At the DFT-PBEsol level, HfSn2 (I4/mcm) shows a volume of 24.5 Å³/atom.
At the DFT (LDA) level, zinc-blende boron phosphide (-2% uniaxial strain along [110]) shows a volume of 11.4 Å³/atom. Measurements on unstrained BP (F-43m) find a volume of 11.77 Å³/atom (diffraction).